{"formula": "ScNiSi3", "sg": "Cmmm", "xc": "r²SCAN", "formation energy per atom [eV per atom]": -0.64}
{"formula": "BaLa2Ga2As4", "sg": "P21/c", "xc": "r²SCAN", "atomic volume [Å3/atom]": 27.8}
{"formula": "Sc3MgPtP5", "sg": "Cm", "xc": "r²SCAN+rVV10", "magnetic moment per atom [μ_B/atom]": 0.00}
{"formula": "TiTaCr", "sg": "C2/m", "case": "ISPIN = 1", "xc": "r²SCAN", "atomic volume [Å3/atom]": 15.3}
{"formula": "AgO", "sg": "P42/mmc", "experimental value": "AgO (P21/c): density 7.5 g/cm³ (298 K)", "xc": "r²SCAN+rVV10", "crystal density [g cm⁻³]": 7.19, "cohesion energy [eV per atom]": 3.18, "density of states at the Fermi energy [per eV per atom]": 0.425}
{"formula": "NiFe5In6O18", "sg": "P-62m", "xc": "r²SCAN+U+rVV10", "energy lowering from the trial's own spin structure to the most stable one found, whether collinear or non-collinear [meV per magnetic atom]": 7.3, "non-collinear energy gain ΔE at fixed cell and atomic positions [meV per magnetic atom]": 5.9, "noncollinear stabilization energy relative to the most stable collinear configuration [meV per magnetic atom]": 7.3, "E(lowest coplanar or collinear) − E(noncoplanar) [meV per magnetic atom]": 0.0, "E_FM − E_min (minimum over collinear and non-collinear orders) [meV per magnetic atom]": 178}
{"formula": "IrAsS3", "sg": "Cc", "xc": "r²SCAN+rVV10", "crystal density [g cm⁻³]": 6.05, "E_compound − E_competing phases [meV per atom]": 137, "cohesion energy [eV per atom]": 4.27}
{"formula": "triclinic NiV2O6", "xc": "r²SCAN+U", "modulus of elasticity in shear [GPa]": 61, "Young's modulus E [GPa]": 154}
{"formula": "CoNi2", "sg": "Pnma", "xc": "r²SCAN", "crystal density [g cm⁻³]": 9.22, "cohesion energy [eV per atom]": 4.66, "density of states at the Fermi energy [per eV per atom]": 1.05}
{"formula": "Ga2MoSe6", "sg": "P63/mmc", "xc": "r²SCAN+rVV10", "formation energy per atom [eV per atom]": -0.43}
{"formula": "MgMoO", "sg": "P21/m", "xc": "r²SCAN", "magnetic moment per atom [μ_B/atom]": 0.00}
{"formula": "TiVCl4", "sg": "P2/c", "xc": "r²SCAN+rVV10", "formation energy per atom [eV per atom]": -1.82}
{"formula": "GdTaO4", "sg": "P2/c", "xc": "r²SCAN", "crystal density [g cm⁻³]": 8.81, "E_compound − E_competing phases [meV per atom]": -63, "cohesion energy [eV per atom]": 7.40}
{"formula": "Co3In", "sg": "P63/mmc", "xc": "r²SCAN", "formation energy per atom [eV per atom]": 0.20}
{"formula": "Sn2SiO6", "sg": "P21212", "xc": "r²SCAN+rVV10", "crystal density [g cm⁻³]": 6.39, "E_compound − E_competing phases [meV per atom]": 35, "cohesion energy [eV per atom]": 5.49}
{"formula": "ScZr3O3N3", "sg": "R-3", "xc": "diffusion Monte Carlo on cohesion (with LDA's fixed nodes)", "diffusion Monte Carlo cohesive energy [eV per atom]": 7.20}
{"formula": "Ca2FeGaO5", "sg": "Ima2", "xc": "r²SCAN", "magnetic moment per atom [μ_B/atom]": 0.00}
{"formula": "KMnMoO4F", "sg": "C2/c", "xc": "r²SCAN", "formation energy per atom [eV per atom]": -2.39}
{"formula": "Na3AlRu2Si2O12", "sg": "I41/acd", "xc": "r²SCAN", "formation energy per atom [eV per atom]": -2.15}
{"formula": "CaYNiF7", "sg": "P63mc", "xc": "r²SCAN+U", "remark": "the magnetic order is undecided", "magnetic moment per atom [μ_B/atom]": 0.20}
{"formula": "Na2UO4", "sg": "Pbam", "experimental value": "Na2UO4 (Pccn): volume 14.49 Å³/atom (diffraction)", "xc": "r²SCANh", "atomic volume [Å3/atom]": 13.7}
{"formula": "Ba6Ni2O9", "sg": "Pmmm", "xc": "r²SCAN", "atomic volume [Å3/atom]": 17.1}
{"formula": "Ti2NbSb", "sg": "P42/mmc", "xc": "r²SCAN", "largest local moment [μ_B]": 0.59, "μ_0M_s [T]": 0.28, "abs((N_↑ − N_↓)/(N_↑ + N_↓)) at E_F [%]": 29, "energy by which FM order is favored over the best competing order [meV per magnetic atom]": 10}
{"formula": "Sm2MoMn3Ge4", "sg": "C222", "xc": "r²SCAN", "remark": "4f moments left out", "magnetic moment per atom [μ_B/atom]": 0.20}
{"formula": "Rb3Au4In", "sg": "R3m", "xc": "r²SCAN", "magnetic moment per atom [μ_B/atom]": 0.00}
{"formula": "LiAgVO4", "sg": "Imma", "xc": "r²SCAN", "atomic volume [Å3/atom]": 11.5}
{"formula": "RhZrSbSe5", "sg": "Pm", "xc": "r²SCAN+rVV10", "crystal density [g cm⁻³]": 6.41, "E_compound − E_competing phases [meV per atom]": 42, "cohesion energy [eV per atom]": 4.36, "density of states at the Fermi energy [per eV per atom]": 0.13}
{"formula": "Ag2CdAt4", "sg": "I-42m", "xc": "r²SCAN+rVV10", "formation energy per atom [eV per atom]": -0.28}
{"formula": "BaCdPF", "sg": "R-3m", "xc": "r²SCAN", "crystal density [g cm⁻³]": 5.28, "E_compound − E_competing phases [meV per atom]": 24, "cohesion energy [eV per atom]": 3.87}
{"formula": "Ti7Ru5Os4Sb4", "sg": "R3m", "xc": "r²SCAN", "formation energy per atom [eV per atom]": -0.66}
{"formula": "SrTh2H6 (031) surface", "sg": "Immm", "xc": "r²SCAN", "electron work function [eV]": 2.53}
{"formula": "FeAlGe2", "sg": "P-3m1", "xc": "r²SCAN", "remark": "the magnetic order is undecided", "largest local moment [μ_B]": 2.54, "μ_0M_s [T]": 0.06, "abs((N_↑ − N_↓)/(N_↑ + N_↓)) at E_F [%]": 24, "energy by which FM order is favored over the best competing order [meV per magnetic atom]": -24}